First-principles data

With r2SCAN+D3(BJ), we obtain for a neutral P vacancy in Zn4CsP2As (P4/mmm) (32-atom simulation cell, with respect to the elemental phases) (remark: doubtful) a formation energy of 2.48 eV. With OFR2, we obtain for the (110) facet of Co-Ga-Al compound CoGa2Al6 (Immm) (13.5 Å thick) (remark: doubtful: it includes the strain energy of another functional's geometry) a surface energy of 1.03 J/m². Calculations on the (10-10) facet of Hf-Pd-Ga compound Hf6PdGa2 (P-62m) (20.2 Å thick) with SevenNet-l3i5 (machine-learned potential) yield a surface energy of 1.32 J/m². With HSE06 hybrid DFT, we obtain for Sb incorporated on the Te sublattice (site 2 of 7) in W4STe7 (Cm) (substitution level 1/14) a computed widest gap near the Fermi level of 0.774 eV and a computed gap between filled and empty levels of 0.000 eV. Calculations on the (11-20) surface of Li2Ba2SbBi (P-6m2) (9.8 Å film) with DFT (PBEsol) yield a surface energy of 0.66 J/m². With PET-OMat-S+D3(BJ) (machine-learned potential), we obtain for Al6Ga10PSe13S2 (Pm) (two dopants in close proximity) an interaction energy of the pair (negative for attraction) of 0.161 eV. Calculations on iron cobalt boride (Fe5Co3B8) (Pm) with r2SCAN meta-GGA yield a density of states within about 0.4 eV of the Fermi level of 0.526 states/eV per atom, a spin polarisation near the Fermi level of -41.99 % and a largest spin moment on one atom of 1.652 μB. With MACE-MPA-0 (machine-learned potential), we obtain for the neutral Li interstitial in W2SSe3 (Imm2) (24-atom simulation cell, with respect to the elemental phases) (remark: doubtful: it includes the strain energy of another functional's geometry) a formation energy of -0.85 eV. Calculations on Ca2GeS4 (Fddd) with DFT-LDA yield an electron effective mass of 0.59 electron masses. Calculations on the (100) facet of Ba-Cd-Bi compound Ba2CdBi2 (Cmc21) (7.5 Å thick) with HSE06 hybrid DFT yield an electron affinity of 3.14 eV. Calculations on the Mg-Cu compound Mg2Cu (Fddd) with EAM (force field) (remark: doubtful: it relaxed to a cell whose proportions differ from the given one's by over 8%) yield a volume of 19.6 Å³ per atom. Measurements on it find a volume of 18.22 Å³/atom (diffraction). Calculations on scandium aluminum nitride (Sc6Al2N) (Fm-3m) with r2SCAN+SOC yield a computed band gap of 0.00 eV. With r2SCAN+D3(BJ)+SOC, we obtain for a nanosheet of MoSSe (R3m) (4 layers thick) (remark: doubtful) an electron affinity of 3.82 eV. Calculations on the (010) facet of rubidium cadmium zinc sulfide (Rb2CdZn2S4) (C2/m) (7.7 Å thick) with DFT (PBEsol) yield a surface energy of 0.51 J/m². Calculations on a neutral Pd vacancy (next to 2 Co, 8 Fe and 3 Pd) in Fe-Co-Pd-Ni compound Fe4CoPdNi2 (Pm) (supercell of 48 atoms) with DFT (PBEsol) yield a density of states within about 0.4 eV of the Fermi level of 0.876 states/eV per atom, a spin polarisation near the Fermi level of -55.55 %, a net spin moment of the cell of 84.86 μB and a largest spin moment on one atom of 2.844 μB. With HSE06 hybrid DFT, we obtain for Re substituting for Mo (site 1 of 3) in WMo3S6Te2 (P3m1) (1 in 9) (remark: doubtful: it includes the strain energy of another functional's geometry) a substitution energy of 1.72 eV.